Calculations on a neutral Cr vacancy in strontium chromium arsenide (SrCr$_{2}$As$_{2}$) in I4/mmm, no. 139 (supercell of 25 atoms) with PBEsol (remark: not the ground state) yield a mean outward NN displacement Δr around the defect of -0.070 Å and a greatest distance moved by any host atom of 0.096 Å.

With HSE06, we obtain for CdAlSbSe in R3m a ΔH$_{f}$ of -0.56 eV atom⁻¹.

Calculations on the (100) facet of hafnium titanium carbide (HfTiC$_{2}$) in Pmmn, no. 59 (9.5-Å-thick slab) with HISS+SOC yield a theoretical E$_{g}$ of 0.00 eV.

Calculations on AgZnRh$_{4}$Sc$_{2}$B in I4mm, no. 107 with PBEsol yield a longitudinal sound velocity v$_{l}$ (polycrystalline) of 5.316 km s⁻¹, an isotropic aggregate V$_{S}$ of 2.537 km s⁻¹ and a Debye temperature from elastic constants of 350.6 K.

Calculations on the (110) half-Heusler lithium zinc arsenide surface in F-43m, no. 216 (4.2-Å-thick slab) with rev-vdW-DF2 (remark: doubtful: it includes the strain energy of another functional's geometry) yield a specific surface energy of 0.59 J m-2.

With PET-OMat-S (machine-learned potential), we obtain for the (11-20) surface of NiTe in R3m (5.2 Å film) a specific surface energy of 0.46 J m-2.

Calculations on Y3PtZn2 in P-3m1 with r2SCAN+SOC yield a density of states N(E) averaged over approximately E$_{F}$ ± 0.4 eV of 0.546 states/eV per atom.

Calculations on magnesium silver tin telluride (MgAg$_{2}$SnTe$_{4}$) in I-42m, no. 121 with HSE06 yield a theoretical E$_{g}$ of 0.87 eV.

Calculations on Ca substituting for Cu in L10 AuCu in P4/mmm (1 in 16) with vdW-DF3-opt1 (remark: doubtful: it includes the strain energy of another functional's geometry) yield a substitutional energy of -0.82 eV.

Calculations on the (100) facet of YRh$_{2}$Sn intermetallic in I4/mmm, no. 139 (4.5-Å-thick slab) with PBEsol yield a specific surface energy of 1.17 J m-2.

Calculations on Fe$_{5}$Co$_{6}$Al intermetallic in Immm, no. 71 with PET-OMat-S (machine-learned potential) yield a V/N of 11.6 Å³/atom.

With LDA, we obtain for I substituting for S (site 6 of 7) in Ta3WS7Se in Cm (1 in 21) a density of states N(E) averaged over approximately E$_{F}$ ± 0.4 eV of 0.497 states/eV per atom.

Calculations on sodium magnesium aluminum sulfide (NaMg$_{2}$AlS$_{4}$) in I-42m, no. 121 with r2SCAN+rVV10 yield a V/N of 22.4 Å³/atom.

Calculations on Mg$_{4}$SiGeO$_{8}$ in P3m1, no. 156 with r2SCAN yield a ΔH$_{f}$ of -2.75 eV atom⁻¹.

With PET-MAD-S 1.6 (machine-learned potential), we obtain for Ca substituting for Ba (next to 3 Ba, 12 Mg and 1 Sr) in Ba3SrMg8 in P3m1 (1 in 9) a substitutional energy of 0.08 eV.

Calculations on silicon (Si) in P2$_{1}$/m, no. 11 with r2SCAN+rVV10 yield a V/N of 20.6 Å³/atom. When Si (Fd-3m) is measured, the volume is 20.02 Å³/atom (298 K, diffraction).

With r2SCAN, we obtain for a Sb atom occupying a Sn lattice site in Rh$_{3}$Sn intermetallic in Pm-3m, no. 221 (1/8 substitution) a substitutional energy of -0.01 eV.

With HSE06, we obtain for the (010) surface of ScAu5 in C2/m (8.1 Å film) an electron work function of 4.45 eV.

Calculations on the (001) facet of cobalt silicide (Co$_{3}$Si) in Cmcm, no. 63 (7.3-Å-thick slab) with PBEsol+DMFT yield a theoretical E$_{g}$ of 0.00 eV. Experimentally, bulk Co3Si (phase not stated) has a band gap of 0 eV (metallic, no gap).

Calculations on a neutral native Cu interstitial in Ca$_{4}$Cu$_{3}$Zn intermetallic in Pmm2, no. 25 (supercell of 32 atoms) with HSE06 yield a density of states N(E) averaged over approximately E$_{F}$ ± 0.4 eV of 0.475 states/eV per atom.

With r2SCAN, we obtain for a Sn atom occupying a Cu lattice site in cuprous oxide (Cu$_{2}$O) in Pn-3m, no. 224 (1/16 substitution) a substitutional energy of 0.83 eV.

With PBEsol, we obtain for CoPdNi$_{4}$ intermetallic in P3m1, no. 156 an isotropic aggregate V$_{S}$ of 3.203 km s⁻¹ and a Debye temperature from elastic constants of 475.7 K.

Calculations on magnesium titanium carbide (MgTi$_{2}$C) in P6$_{3}$/mmc, no. 194 with HSE06 yield a density of states N(E) averaged over approximately E$_{F}$ ± 0.2 eV of 0.452 states/eV per atom.

Calculations on SrMg$_{2}$Pt intermetallic in R3m, no. 160 with PBEsol yield a density of states N(E) averaged over approximately E$_{F}$ ± 0.2 eV of 0.551 states/eV per atom, a Fermi-surface average of v$_{F}$ of 5.825 10⁵ m/s, a VRH shear modulus G of 16.05 GPa, an E$_{VRH}$ of 42.62 GPa, an elastic tensor component C$_{11}$ of 79.49 GPa and an elastic tensor component C$_{12}$ of 47.22 GPa.